Calculated properties

r²SCAN gives Al5N2PAs2 [R3m] (R3m order with 10% unlike pairs) a cell volume per atom of 17.0 Å³ per atom.
r²SCAN gives AgCuBi [I4/mmm] a cell volume per atom of 20.2 Å³ per atom.
In experiments on Sr2FeO4 (I4/mmm), the ordered moment is 3.5 μB (for Fe, the largest in a cycloid that falls to 1.9 μB, at 1.8 K, by neutron diffraction, on a powder). LDA+U gives Sr2FeO4 [I4/mmm] (up-up-down-down antiferromagnetic order) a maximum spin magnetic moment on a single atom of 3.557 Bohr magnetons.
r²SCAN gives La3Ni2C6 [I4/mmm] a density of electronic states g(E) within roughly 0.4 eV on either side of the Fermi level of 0.692 states/eV per atom.